Calculated properties

ordered Ga$_{0.75}$Al$_{0.25}$N (P3m1), under uniaxial strain of +1.6% in the [0001] direction by r2SCAN meta-GGA -> theoretical smallest direct gap 2.573 eV; vs experiment: Ga0.75Al0.25N (alloy, P63mc): band gap 3.95 eV (film, 106 nm, 300 K, spectroscopic ellipsometry)
Y$_3$ZrRh$_4$ (P4/mmm), biaxial ε$_∥$ = -2%, (001) plane by DFT (PBEsol) (remark: doubtful: the k-mesh, or the interpolation on it, may be too coarse) -> density of states within about 0.2 eV of the Fermi level 0.488 states/eV per atom
CuAg$_3$Mo$_2$Te$_8$ (F222), biaxial ε$_∥$ = +2%, (010) plane by r2SCAN+rVV10 -> lattice constant a 12.09 Å, lattice constant b 11.87 Å, lattice constant c 12.40 Å, density 5.975 g/cm³, mean distance to the nearest neighbour 2.614 Å, shortest distance from Ag to its first shell of neighbours 2.741 Å
ilmenite-type zinc metasilicate (R$\bar{3}$) by HSE06+BSE -> binding energy of the lowest direct exciton 0.482 eV, refractive index at 589 nm with excitons 1.856; vs experiment: ZnSiO3 (amorphous): refractive index 1.65 (at 589 nm)
Fe$_2$Ni$_9$As (P4/mmm) by DFT-LDA -> theoretical band gap 0.00 eV
VReTe$_4$ (Cm), P = 4 GPa by rVV10 -> volume 24.0 Å³ per atom
KNbO$_3$ (potassium metaniobate) (P4mm), shear strain of +3.6% between the [110] and [001] directions by DFT (PBEsol) (remark: doubtful: the cells may differ in a second way, such as a distortion that only some of them made, so their differences needn't come from the stated change) -> electron effective mass 0.49 electron masses
SrPdSe (I41md), on the lattice of SrPdTe by HSE06 hybrid DFT -> theoretical smallest direct gap 0.556 eV
Hf$_2$NbFe$_4$Ge$_4$ (Immm) by DFT (PBEsol) -> formation energy -0.45 eV per atom
Ca3MgGa16 (Pm) by DFT (PBEsol) -> density 5.314 g/cm³, mean distance to the nearest neighbour 2.645 Å, lattice constant a 6.094 Å, lattice constant b 5.880 Å, lattice constant c 10.99 Å, β of the conventional cell 90.04 °
orthorhombic ordered Ba$_{0.5}$Ca$_{0.5}$InBi$_{2}$ (Imma, No. 74) by BEEF-vdW (remark: doubtful: it includes the strain energy of another functional's geometry) -> formation energy -0.37 eV per atom
W2NiPt (Pmmm) by MACE-MPA-0 (machine-learned potential) -> volume 14.5 Å³ per atom